Simulation summary

At the DFT (r2SCAN) level, Na2PtS2 [Immm] shows a volume per atom of 19.9 Å³/atom. At the r2SCAN+rVV10 level, Y2Pd3Te3 [Imm2] shows a shear elastic modulus of 30.7 GPa and a Young's modulus of 80.8 GPa. According to r2SCAN+U, CoMnF8 [P-1] has a largest site-resolved magnetic moment of 2.40 μ_B and a net magnetization of 0.59 T. According to GW (G0W0 from r2SCAN), Cs2AgGaC6 [Amm2] has a calculated bandgap energy of 5.16 eV. At the r2SCAN+U level, LiMn2HF4 [I41/amd] shows a volume per atom of 13.4 Å³/atom. According to r2SCAN+rVV10, CsHoF4 [C2/m] (remark: 4f moments left out) has a net spin moment of 0.00 μB/atom. According to r2SCAN+rVV10, half-Heusler LiMgBi has a volume per atom of 25.6 Å³/atom. At the DFT (r2SCAN) level, SrZnO2 [I-42d] shows a volume per atom of 14.2 Å³/atom. Measurements on SrZnO2 (Pnma) find a volume of 13.90 Å³/atom (diffraction). According to DFT-PBE, La2MgPtGe2 [P3m1] has a volume per atom of 24.4 Å³/atom. At the hybrid DFT (HSE06) level, NdO(OH) [P21] (remark: 4f levels left out) shows a calculated bandgap energy of 5.61 eV. According to DFT (r2SCAN), Tb2SeS3 [Cc] (remark: 4f moments left out) has a net spin moment of 0.00 μB/atom. According to r2SCAN+rVV10, Pm2Y2S3F2 [R-3m] has a formation energy of -2.81 eV/atom. According to PET-MAD, by classical dynamics, AgScSe2 [R3m] (element: Ag, temperature: 400, vacancies: 2) (remark: the mean slope of a curved Arrhenius plot, from simulated cells that differ widely) has an Ag diffusion activation energy Ea (2% of Ag sites vacant, MD with a universal MLIP) of -0.09 eV. At the DFT (r2SCAN) level, RbKMn2As2 [P4mm] shows a formation energy of -0.67 eV/atom. According to DFT-PBE, CrMnAs2 [P-3m1] has a net spin moment of 1.31 μB/atom. According to r2SCAN+rVV10, Fe2HfCl10 [C2/m] has a net spin moment of 0.00 μB/atom.